formula  symmetry  theory  volume [Å³/atom]  measured
LaO6Ti2Yb  P4/mmm, tetragonal  MACE-MPA-0 (machine-learned potential)  11.9  -
Sn  Pm-3m  GGA-PBEsol  28.0  Sn (I41/amd): volume 27.06 Å³/atom (298 K, diffraction)